We ran MACE-MPA-0 (machine-learned potential) on HfZrMoN3 [I4mm] and found that its shear modulus (Hill average) is 108.1 GPa, its Young's modulus (Hill average) is 288.4 GPa, its elastic constant C11 is 453.2 GPa, its elastic constant C12 is 249.5 GPa, its elastic constant C13 is 190.5 GPa and its elastic constant C33 is 439.9 GPa. We ran GGA-PBEsol on orthorhombic AsTaO₄ [Cmmm] (external pressure of 4.5 GPa) and found that its longest distance from Ta to its first shell of neighbours is 2.013 Å and its change in volume is -2.520 %. We ran r²SCAN on HfZr2TiO8 [C222] (-2% uniaxial strain along [100]) and found that its longest distance from Hf to its first shell of neighbours is 2.080 Å and its mean transverse strain is 0.838 %. We ran GGA-PBE on cubic ordered W₀.₅Mo₀.₅O₃ [Fm-3m] and found that its computed smallest direct gap is 0.227 eV. We ran PBE+D3(BJ) on WSSe [P-3m1] and found that its lattice constant a is 3.216 Å, its lattice constant c is 12.47 Å, its density is 8.768 g/cm³, its mean distance to the nearest neighbour is 2.452 Å, its shortest distance from W to its first shell of neighbours is 2.413 Å and its longest distance from W to its first shell of neighbours is 2.531 Å. We ran GGA-PBEsol on Al4SbAs3 [P-43m] and found that its formation energy is -0.33 eV per atom. We ran rSCAN on monoclinic InGa₅P₃Sb₃ [Cm] (remark: doubtful: it includes the strain energy of another functional's geometry) and found that its formation energy is -0.28 eV per atom. We ran LAK on cementite-type Cr₃C and found that its computed band gap is 0.00 eV. When tetragonal SrAl₂GeO₆ [P4/mmm] (external pressure of 2 GPa) is calculated with GGA-PBEsol, the computed band gap is 0.00 eV. When rhombohedral IrNi₃Si₈ [R-3m] is calculated with MACE-MPA-0 (machine-learned potential) (remark: without LO-TO splitting), the highest zone-center phonon is 333 cm⁻¹. In the lab, SnI4 (Pa-3) shows an optical gap of 2.6 eV (film, UV-vis absorption). We ran HSE06@PBE on cubic tin(IV) iodide [P-43m] and found that its computed smallest direct gap is 1.803 eV. We ran r2SCAN+D3(BJ) on hexagonal B₂NP [P-6m2] (external pressure of 3 GPa) and found that its electron effective mass is 0.11 electron masses. When rhombohedral ordered CdS₀.₅Se₀.₅ [R-3m] is calculated with LDA, the mean Fermi velocity is 3.596 10⁵ m/s, the shear modulus (Hill average) is 35.90 GPa, the Young's modulus (Hill average) is 93.81 GPa, the elastic constant C11 is 125.2 GPa, the elastic constant C12 is 56.84 GPa and the elastic constant C13 is 60.32 GPa. We ran GGA-PBE on tetragonal TiWRuCu [P4mm] and found that its resistivity times mean free path, ρλ (in the basal plane) is 13.26 10⁻¹⁶ Ω m² and its resistivity times mean free path, ρλ (along c) is 39.14 10⁻¹⁶ Ω m². We ran LDA on ScTaO4 [P-4m2] (remark: doubtful) and found that its electron effective mass is 0.62 electron masses. We ran GGA-PBEsol on orthorhombic Cs₂Pt₃S₂Se₂ [Fmm2] (+1% isotropic strain within the (001) plane) and found that its volume is 27.7 Å³ per atom. We ran GGA-PBEsol on monoclinic ordered Ge₀.₂₅Si₀.₇₅O₂ [C2] (+0.8% [010] uniaxial strain) and found that its hole mass (harmonic mean over directions) is 2.419 m_e, its energy relative to the unstrained cell is 0.191 meV/atom and its uniaxial stress, positive in tension is 0.365 GPa. When a sheet of InTe is calculated with RPBE, the lowest optical phonon at the zone centre (negative if imaginary) is 31.68 cm⁻¹. We ran PET-OMat-S (machine-learned potential) on monoclinic Ni₃In₂Sb₂ [Cm] and found that its volume is 18.2 Å³ per atom. When cubic spinel cadmium indate is calculated with HSE06@PBE, the computed band gap is 2.42 eV. When cubic indium suboxide [Pn-3m] is calculated with WC, the volume is 22.0 Å³ per atom. As measured, unstrained TiO2 (rutile, P42/mnm) has a smallest direct gap of 3.2 eV. We ran HSEsol on rutile (titanium dioxide) (+1% [100] uniaxial strain) and found that its computed smallest direct gap is 3.291 eV. When orthorhombic Hg₃SeTe₂ [C222] is calculated with PET-OMat-S (machine-learned potential), the formation energy is -0.17 eV per atom. When cubic CaVO3 [Pm-3m] is calculated with GGA-PBEsol, the lowest optical phonon at the zone centre (negative if imaginary) is 101.7 cm⁻¹. We ran rigid-ion Morse (force field) on ZrSi3O8 [P3] (-0.8% uniaxial strain along [0001]) and found that its volume is 18.8 Å³ per atom. We ran r²SCAN on trigonal B₃Al₃N₅P [P3m1] and found that its density is 3.109 g/cm³, its mean distance to the nearest neighbour is 1.703 Å, its lattice constant a is 2.775 Å, its lattice constant c is 17.16 Å and its mean distance from the B site to its first shell of neighbours is 1.659 Å. When orthorhombic Li₃SbAs₂Cl₂ [Fmm2] (external pressure of 3 GPa) is calculated with GGA-PBEsol, the lattice constant a is 7.930 Å, the lattice constant b is 10.83 Å, the lattice constant c is 6.852 Å, the density is 4.100 g/cm³, the mean distance to the nearest neighbour is 2.591 Å and the mean distance from the Li site to its first shell of neighbours is 2.713 Å. We ran GGA-PBEsol on tetragonal HfSnO₄ [I4₁md] (remark: doubtful: it includes the strain energy of another functional's geometry) and found that its formation energy is -2.60 eV per atom. In experiments on Si0.5Ge0.5 (diamond-type random alloy, Fd-3m), the highest zone-centre phonon is 490 cm⁻¹ (film, 300 K, Raman scattering). We ran AM05 on SiGe [Pmma] (+3% biaxial strain in the (010) plane) (remark: without LO-TO splitting) and found that its highest zone-center phonon is 440 cm⁻¹. When rhombohedral TaWMoN₃ [R3] (+1.5% isotropic strain within the (0001) plane) is calculated with r²SCAN (remark: doubtful: the average over energy may be far from the value at the Fermi level itself, and can even change the other way), the density of states within about 0.2 eV of the Fermi level is 0.490 states/eV per atom. When cubic K2SnCl6 [Fm-3m] (+1% uniaxial strain along [111]) is calculated with PBE0@PBE, the computed band gap is 4.55 eV. We ran rev-vdW-DF2 on hexagonal In₂SbF [P-6m2] (external pressure of 4 GPa) and found that its change in volume is -11.43 %.